Within GGA-PBE, Al2Sc5N7 (C2/m, monoclinic) is found to have a volumetric mass density of 4.163 g cm⁻³, a mean NN distance of 2.137 angstrom, a unit-cell parameter a of 10.35 angstrom, a b-axis length of 3.128 angstrom, a cell length c of 9.329 angstrom and a lattice angle β of the conventional cell of 95.56 °.
Within r²SCAN, Cd2P2O7 (C2/m) is found to have a V/N of 12.5 Å³/atom. Measurements on Cd2P2O7 (P-1) find a volume of 12.12 Å³/atom (292 K, diffraction).